When Cd3MgTe4 [P-43m] is calculated with PET-OMAD-S (machine-learned potential), the volume is 34 Å³ per atom.

When TlGaSSe [P63mc] (+1.2% biaxial strain in the (0001) plane) is calculated with rVV10, the volume is 27 Å³ per atom.

When Li2O [Fm-3m] (-0.5% uniaxial strain along [001]) is calculated with WC, the volume is 8 Å³ per atom. In experiments on unstrained Li2O (Fm-3m), the volume is 8.23 Å³/atom (diffraction).

We ran MACE-MPA-0 (machine-learned potential) on B19 IrMo [Pmma] ((001) plane strained biaxially by +2%, remaining dimensions unchanged) (remark: without LO-TO splitting) and found that its highest zone-center phonon frequency is 173 cm⁻¹.

When AsBa4Bi3Cd2 [Cm] is calculated with r2SCAN meta-GGA, the volume is 38 Å³ per atom.

We ran r²SCAN+SOC on Ge2La2Se [R-3m] and found that its calculated band gap is 0.0 eV.

When Co2MnPd [P4mm] is calculated with DFT (PBEsol), the formation energy is 0.1 eV per atom.

We ran DFT (PBEsol) on CoGaMn2 [P4mm] (remark: doubtful) and found that its elastic constant C12 is 151.9 GPa, its elastic constant C13 is 143.8 GPa, its elastic constant C33 is 282.9 GPa, its elastic constant C44 is 137.7 GPa, its largest spin moment on one atom is 2.288 μB and its Poisson's ratio (Hill average) is 0.273.

When Ge5SSe3Te [R3m] is calculated with MACE-MPA-0 (machine-learned potential) (remark: without LO-TO splitting), the highest zone-center phonon frequency is 226 cm⁻¹.

We ran sX-LDA on LuZr3 [Pmm2] and found that its calculated band gap is 0.0 eV.

When Al2As4BGa [Amm2] is calculated with DFT (PBEsol), the lowest optical phonon at the zone centre (negative if imaginary) is 53.51 cm⁻¹, the mean lattice thermal conductivity at 300 K is 27.12 W/(m K) and the mean lattice thermal conductivity at 300 K with a single isotope of each element is 27.45 W/(m K).

We ran HSE06 hybrid DFT on Al2Hf2Mo3Ta [C2] and found that its formation energy is -0.1 eV per atom.

When CdHg2STe3Zn [Amm2] is calculated with HISS, the mean electron effective mass is 0.08 electron masses.

We ran SevenNet-l3i5 (machine-learned potential) on B2CrFe [Amm2] (remark: without LO-TO splitting) and found that its highest zone-center phonon frequency is 772 cm⁻¹.

We ran MACE-MPA-0+D3(BJ) (machine-learned potential) on Sr2Sc2O5 [P4/mmm] and found that its volume is 15 Å³ per atom.

We ran vdW-DF-cx on Ag2CuMo2 [I4mm] (+1.6% [001] uniaxial strain) and found that its volume is 15 Å³ per atom.